Calculated properties

Ca2LaScCu2Se6 (Pm, #6) by HSE06 -> atomic volume 24.2 A^3/atom
PtAgF6 (R-3, #148), +3% strain applied along the [1-100] axis by PBEsol -> atomic volume 13.9 A^3/atom
RuTi3Al4 (P4/mmm) by MACE-MPA-0 (machine-learned potential) -> atomic volume 15.4 A^3/atom
ordered Cd0.2Hg0.8S0.4Se0.6 (Imm2, #44) by r2SCAN0 -> atomic volume 27.4 A^3/atom
Sb4Te4Se3S (P1), -1% uniaxial strain along [010] by PBEsol -> atomic volume 28.7 A^3/atom
YAgO2 (P63/mmc, #194) by PET-MAD-S 1.6 (machine-learned potential) -> atomic volume 16.5 A^3/atom
CuS2C2O6F6 (P-1), -1.5% uniaxial strain along [010] by rev-vdW-DF2 -> atomic volume 12.5 A^3/atom [experimental value: unstrained CuS2C2O6F6 (P-1): volume 13.02 Å³/atom (diffraction)]
NiCu5 (R32) by r2SCAN+rVV10 -> atomic volume 11.1 A^3/atom
LaRh2O6 (P-31m), -2.4% biaxial strain in the (10-10) plane by PBEsol -> atomic volume 12.9 A^3/atom
Hf2Co3Ge (P63/mmc, #194) by SevenNet-0 (machine-learned potential) -> atomic volume 14.1 A^3/atom
ZnGa2SnO6 (R3, #146), +3% strain applied along the [11-20] axis by HSE06 -> atomic volume 10.6 A^3/atom
HfZrSnO6 (P3m1, #156) by MACE-MPA-0 (machine-learned potential) -> atomic volume 11.2 A^3/atom
A15 V3Co, under biaxial strain of +2% in the (110) plane by r2SCAN+rVV10 -> atomic volume 12.5 A^3/atom
Ti4RuRh (P4/mmm) by MS-B86bl (remark: doubtful: the cell isn't fully relaxed) -> atomic volume 15.3 A^3/atom
H-type La2Si2O7, -0.75% strain applied along the [010] axis by PET-MAD-S 1.6 (machine-learned potential) -> atomic volume 13.1 A^3/atom [experimental value: unstrained La2Si2O7 (P-1): volume 13.17 Å³/atom (diffraction)]
IrMn (P4/mmm, #123), under biaxial strain of +0.5% in the (001) plane by PBEsol -> atomic volume 12.7 A^3/atom [experimental value: unstrained IrMn (P4/mmm): volume 13.53 Å³/atom (diffraction)]
Sr4In5La (P4/mmm, #123) by MACE-MPA-0 (machine-learned potential) -> atomic volume 33.4 A^3/atom
ZrP2O6H2 (P-3m1, #164), under biaxial strain of +0.8% in the (0001) plane by HSE06+D3 -> atomic volume 12.9 A^3/atom [experimental value: unstrained ZrP2O6H2 (P-3m1): volume 12.89 Å³/atom (diffraction)]
BAlSb2 (Cm) by r²SCAN -> atomic volume 20.0 A^3/atom
B5PAs3Sb (R3m), +3% biaxial strain in the (10-10) plane by r²SCAN -> atomic volume 14.9 A^3/atom
WMoRuCu (Pmm2, #25), at p = 5 GPa by r²SCAN -> atomic volume 14.0 A^3/atom
Hf4O4TeS3 (Amm2, #38) by SevenNet-0+D3(BJ) (machine-learned potential) -> atomic volume 15.7 A^3/atom
ZrTi2MoZn2 (Cmmm), +3% uniaxial strain along [001] by MACE-MPA-0 (machine-learned potential) -> atomic volume 16.8 A^3/atom
ZrCo3Ge2Si2 (Pm) by r²SCAN -> atomic volume 13.7 A^3/atom